{"formula": "LiAgC2(11-20) slab", "sg": "P-6m2", "case": "film thickness 9.4 Å", "xc": "HISS", "theoretical band gap Eg [eV]": 2.85}
{"formula": "Ba4As2Se", "sg": "Fd-3m", "xc": "PET-OMat-S+D3(BJ) (machine-learned potential)", "K0 [GPa]": 26}
{"formula": "MgRhPtAl", "sg": "F-43m", "xc": "r2SCAN meta-GGA", "average DOS within approximately ±0.4 eV of the Fermi level [states/eV per atom]": 0.382}
{"formula": "Bi4SeTe5", "sg": "C2/m", "xc": "DFT-LDA", "remark": "doubtful: it includes the strain energy of another functional's geometry", "enthalpy of formation [eV/atom]": -0.14}
{"formula": "HgCN2", "sg": "P2_1/c", "xc": "HSE06 hybrid DFT", "theoretical largest energy gap near the Fermi level [eV]": 2.956, "theoretical energy gap between occupied and unoccupied states [eV]": 2.956}
{"formula": "Hf2PtS3Se3", "sg": "Cm", "case": "2D slab, 1-layer", "xc": "r2SCAN+D3(BJ)", "enthalpy of formation [eV/atom]": -1.16}
{"formula": "tetragonal scheelite BiVO4", "sg": "I41/a", "case": "(101) surface, 9.3 Å film", "xc": "r2SCAN meta-GGA", "ionization potential [eV]": 6.44}
{"formula": "Cd6Te5Se", "sg": "Cm", "xc": "r2SCAN meta-GGA", "density [g/cm^3]": 5.635, "average nearest-neighbor distance ⟨dNN⟩ [Å]": 2.779, "lattice parameter a [Å]": 16.99, "length of lattice vector b [Å]": 4.588, "c-axis length [Å]": 10.92, "cell angle beta (conventional cell) [°]": 105.6}
{"formula": "Y8ZnTe4Se3", "sg": "R-3m", "case": "neutral Zn_Y (next to 2 Se, 3 Te and 1 Zn), supercell size: 32 atoms", "xc": "GAM", "average DOS within approximately ±0.4 eV of the Fermi level [states/eV per atom]": 0.441}
{"formula": "anticotunnite Mg2Si(001) slab", "case": "film thickness 16.0 Å", "xc": "HISS", "average DOS within approximately ±0.2 eV of the Fermi level [states/eV per atom]": 0.086}
{"formula": "Sc2In3", "sg": "P4/m", "xc": "WC", "average DOS within approximately ±0.4 eV of the Fermi level [states/eV per atom]": 0.714}
{"formula": "Li2CuAsS4", "sg": "I-42m", "case": "Cl_S, 1-in-20 replacement", "xc": "r2SCAN meta-GGA", "substitution energy [eV]": -0.65}
{"formula": "Sc4Hf4Co3IrCu4", "sg": "P-43m", "xc": "r2SCAN meta-GGA", "remark": "doubtful: it includes the strain energy of another functional's geometry", "ScHfIrCu–ScHfCoCu mixing energy (F-43m endmembers as reference) [meV/atom]": 28.11}
{"formula": "W2MoN3", "sg": "P-6m2", "case": "neutral Mo vacancy, 24-atom cell, from the pure elements", "xc": "vdW-DF", "remark": "doubtful: it includes the strain energy of another functional's geometry", "E_f [eV]": -2.03}
{"formula": "Ti5Ge3", "sg": "P63/mcm", "case": "Fe substituting for Ti (8-fold site), 1 in 20", "xc": "DFT (PBEsol)", "remark": "doubtful", "net magnetic moment of the simulation cell (spin only) [μ_B]": 1.997}
{"formula": "HfTa5W6(001) slab", "sg": "Immm", "case": "film thickness 13.7 Å", "xc": "r2SCAN meta-GGA", "average nearest-neighbor distance ⟨dNN⟩ [Å]": 2.761, "distance between the top and bottom atomic planes of the slab [Å]": 11.38, "shortest nearest-neighbor distance [Å]": 2.734}
{"formula": "CaNi4Ga8", "sg": "C2/m", "case": "Al_Ni, 1-in-8 replacement", "xc": "BEEF-vdW", "remark": "doubtful: it includes the strain energy of another functional's geometry", "substitution energy [eV]": 0.83}
{"formula": "hexagonal close-packed Sn(10-10) slab", "case": "film thickness 11.7 Å", "xc": "DFT (PBEsol)", "remark": "doubtful", "average DOS within approximately ±0.2 eV of the Fermi level [states/eV per atom]": 0.517}
{"formula": "Ca5Ga2Al", "sg": "Fmmm", "case": "neutral He interstitial, 32-atom cell, from the pure elements", "xc": "DFT (PBEsol)", "E_f [eV]": 0.57}
{"formula": "Fe4CoSi", "case": "(101) slab, thickness ≈ 11 Å, indices referred to the ordered cell", "xc": "HSE06 hybrid DFT", "average DOS within approximately ±0.2 eV of the Fermi level [states/eV per atom]": 0.232, "spin polarization near the Fermi level [%]": -17.80, "largest atomic spin magnetic moment [μ_B]": 3.229}
{"formula": "Zr2WMo3", "sg": "R-3m", "case": "neutral V_Zr, relative to the pure elements, supercell of 24 atoms", "xc": "r2SCAN meta-GGA", "E_f [eV]": 5.97}
{"formula": "MgIrP", "sg": "P2_1/c", "xc": "r2SCAN meta-GGA", "volume [Å³/atom]": 15.5}
{"formula": "Ba2Ag2CoO2Se2(100) slab", "sg": "I4/mmm", "case": "film thickness 4.0 Å", "xc": "DFT (PBEsol)", "workfunction [eV]": 2.75}
{"formula": "YIn7", "sg": "Fm-3m", "case": "Cd_In (next to 10 In and 2 Y), 1-in-28 replacement", "xc": "DFT (PBEsol)", "substitution energy [eV]": 0.12}
{"formula": "Zr2N2O", "sg": "I4/mmm", "case": "neutral V_N, supercell size: 25 atoms", "xc": "HSE06 hybrid DFT", "theoretical largest energy gap near the Fermi level [eV]": 1.482, "theoretical energy gap between occupied and unoccupied states [eV]": 0.000}
{"formula": "Al12GeP7As2Sb2", "sg": "P1", "case": "dopants close together", "xc": "HSE06 hybrid DFT", "remark": "doubtful", "theoretical largest energy gap near the Fermi level [eV]": 0.585}
{"formula": "La2GeI2", "case": "2D slab", "xc": "DFT-LDA", "electron affinity χ [eV]": 4.86}
{"formula": "Y2ScGe2(101) slab", "sg": "P4/mbm", "case": "film thickness 9.1 Å", "xc": "r2SCAN meta-GGA", "surface energy per unit area [J/m^2]": 1.60}
{"formula": "L12-ordered Fe3Pt", "case": "As_Fe, 1-in-24 replacement", "xc": "HSE06 hybrid DFT", "remark": "doubtful: the cells may differ in a second way, such as a distortion that only some of them made, so their differences needn't come from the stated change", "substitution energy [eV]": -1.44}
{"formula": "TiHf2NbO8", "sg": "Cmmm", "case": "neutral Li_i, supercell size: 24 atoms", "xc": "HSE06 hybrid DFT", "theoretical largest energy gap near the Fermi level [eV]": 2.530, "theoretical energy gap between occupied and unoccupied states [eV]": 0.000, "net magnetic moment of the simulation cell (spin only) [μ_B]": 3, "largest atomic spin magnetic moment [μ_B]": 0.578}
{"formula": "TaCo2Al", "sg": "Fm-3m", "xc": "r2SCAN+SOC", "average DOS within approximately ±0.4 eV of the Fermi level [states/eV per atom]": 0.225, "largest atomic spin magnetic moment [μ_B]": 1.145, "maximum absolute local orbital moment [μ_B]": 0.045, "measured": "ordered moment = 0.75 μB (for Co)"}
{"formula": "NaC2O2", "sg": "P2_1/c", "case": "N_O (4-fold site), dopant: N, 12.5%", "xc": "HSE06 hybrid DFT", "theoretical largest energy gap near the Fermi level [eV]": 1.849, "theoretical energy gap between occupied and unoccupied states [eV]": 1.849, "net magnetic moment of the simulation cell (spin only) [μ_B]": 1, "largest atomic spin magnetic moment [μ_B]": 0.333}